DFT-r2SCAN run on SnHgCu2STe3 (space group Cm) finished: mean atomic volume = 27.9 A^3/atom
DFT-r2SCAN run on Hf3Fe4Ga intermetallic (space group R-3m) finished: mean atomic volume = 14.2 A^3/atom
DFT-PBEsol run on GaSbO4 (space group P2/c) finished: mean atomic volume = 10.7 A^3/atom
DFT-r2SCAN run on Mg3BN3 (space group P4/mmm), +0.75% biaxial strain in the (100) plane finished: mean atomic volume = 10.8 A^3/atom [experiment: unstrained Mg3BN3 (P63/mmc): volume = 12.46 Å³/atom (diffraction)]